DFT results

Mo2Re2S5Se3 (#6) by BLYP -> density of electronic states g(E) within roughly 0.4 eV on either side of the Fermi level 0.426 states/eV per atom
rutile SnO2 (P42/mnm), (100) surface, 7.2 Å film by LDA -> EA 6.90 eV; vs experiment: SnO2 (P42/mnm): electron affinity 4.8 eV
Si3CGe2 (P3m1), neutral Ge-on-Si antisite (next to 3 C and 1 Ge), 24-atom cell by PBE -> density of electronic states g(E) within roughly 0.4 eV on either side of the Fermi level 0.123 states/eV per atom
NbSSe3W (#156), Se_S^0 defect, 24-site supercell by PBE -> density of electronic states g(E) within roughly 0.4 eV on either side of the Fermi level 0.385 states/eV per atom
Al3NiPt (#156) by PBE -> C33 285.1 GPa, C44 81.93 GPa, νH 0.266, polycrystalline longitudinal sound velocity 5.770 km s⁻¹, vt (polycrystal) 3.259 km s⁻¹, Debye temperature from elastic constants 436.2 K
Pb2SeTe (#123) by GW (G0W0@PBE) -> calculated bandgap 0.47 eV; vs experiment: PbSe0.5Te0.5 (alloy, Fm-3m): band gap 0.3 eV (300 K, optical gap)
Cu3Ni(11-20) slab (#166), 3.7 Å thick layer by PBEsol -> avg. NN distance rNN 2.398 Å, z_max − z_min of the slab's atomic positions 2.425 Å, shortest interatomic distance 2.235 Å
hexagonal close-packed Ni(0001) slab, 16.3 Å thick layer by PBEsol -> density of electronic states g(E) within roughly 0.2 eV on either side of the Fermi level 2.072 states/eV per atom, spin polarization near the Fermi level -83.15 %, maximum local spin moment 0.717 Bohr magnetons
Ge6NbTa2 (#21) by PET-MAD-S 1.6 (machine-learned potential) -> isotropic shear modulus μ (Hill approximation) 115.6 GPa, isotropic Young's modulus in the Voigt–Reuss–Hill (VRH) scheme 271.9 GPa, highest phonon frequency at q = 0 for the cell used in the calculation 252.3 cm⁻¹, ΔH_mix relative to TaGe2 (P6222) and NbGe2 (P6222) -0.583 meV per atom, νH 0.176, polycrystalline longitudinal sound velocity 5.350 km s⁻¹
Hf4S2Se8Ti (#156), S_Hf^0 defect (site 1 of 4), 45-atom supercell, referenced to the pure elements by PBE+D3(BJ) -> E_f 5.21 eV
Ga6N5P (#156), C_N defect (site 2 of 5), site fraction 1/15 by r2SCAN -> substitution energy 1.78 eV
NiPdGe2 (Pmn21) by PBE -> mean atomic volume 15.2 A^3/atom